DFT results

Ba₂TaIrO₆ in P4/mmm, +1.5% (001) biaxial strain by PBEsol => volume 13.6 Å³ per atom
antifluorite Mg₂Pb, under 1.5 GPa pressure by PBE+SOC => volume 26.9 Å³ per atom [experiment: Mg2Pb (Fm-3m) at ambient pressure: volume 26.38 Å³/atom (293 K, diffraction)]
ordered Mg₀.₂₅Cd₀.₇₅S in R3m, uniaxial [0001] strain of +0.8% by MACE-MPA-0 (machine-learned potential) => volume 25.6 Å³ per atom
Y₂CoZn₄Pb₄ in Pmm2, -1% (010) biaxial strain by PBE => volume 22.2 Å³ per atom
ordered Sc₀.₅In₀.₅N in C2/m by SevenNet-0 (machine-learned potential) => volume 12.3 Å³ per atom
PbFCl-type SrFCl by MACE-MPA-0 (machine-learned potential) => volume 20.4 Å³ per atom [experiment: volume 19.74 Å³/atom (diffraction)]
ordered Ga₀.₅Al₀.₅As in P3m1 by SCAN => volume 22.8 Å³ per atom
AlBAsSb in R3m, +0.75% (0001) biaxial strain by PET-OMat-S (machine-learned potential) (remark: doubtful: it relaxed to a cell whose proportions differ from the given one's by over 8%) => volume 21.0 Å³ per atom
D019 Mg₀.₇₅Cd₀.₂₅ by PET-MAD-S 1.6 (machine-learned potential) => volume 21.4 Å³ per atom
rock-salt CdS in Fm-3m by LDA => volume 19.1 Å³ per atom [experiment: CdS (F-43m): volume 24.81 Å³/atom (diffraction)]
FeCo₄Ni₃ in P-4m2 by PBE => volume 11.0 Å³ per atom
ordered Sn₀.₁Ge₀.₈Si₀.₁ in Cm by SevenNet-0 (machine-learned potential) => volume 24.5 Å³ per atom